formula & symmetry & case & method & V/N [A^3/atom] & lab value \\
\hline
HfMnSb2 & P-3m1, No. 164 & - & r²SCAN & 23 & - \\
CsCl-type YSb & Pm-3m & - & r2SCAN+rVV10 & 27 & YSb (Fm-3m): volume 29.28 Å³/atom (diffraction) \\
Sc12Co6Al & Im-3 & - & r²SCAN & 19 & - \\
CaF4Pd & I4/mcm, No. 140 & - & r²SCAN & 13 & - \\
triclinic CaGe2O5 & - & - & HSE & 11 & volume 11.35 Å³/atom (diffraction) \\
B2 HfRh & - & - & r2SCAN+rVV10 & 17 & volume 16.80 Å³/atom (diffraction) \\
Mg32PSi15 & Im-3m, No. 229 & spin-unpolarized & r2SCANh & 21 & - \\
Zn2InGaO5 & P63/mmc & - & r²SCAN & 12 & - \\
Sc2Ti2N3 & C2/m & - & r²SCAN & 12 & - \\
Co4Pd3 & R-3m, No. 166 & - & r²SCAN & 13 & - \\
BTa2 & I4/mcm, No. 140 & - & r²SCAN & 14 & volume 13.56 Å³/atom (diffraction) \\
Pb3SnTe4 & P4/mmm & - & r2SCAN+rVV10 & 34 & - \\
BaS2Zn & Pnma, No. 62 & - & r²SCAN & 25 & - \\
PbS3Zr & Pnma, No. 62 & - & r²SCAN & 25 & volume 23.63 Å³/atom (diffraction) \\
Ag16Hg8S24Se8Sn7W & Cm, No. 8 & - & r2SCAN+rVV10 & 25 & - \\
Cu15Mg8GeO32 & P1 & - & r2SCAN+U & 11 & - \\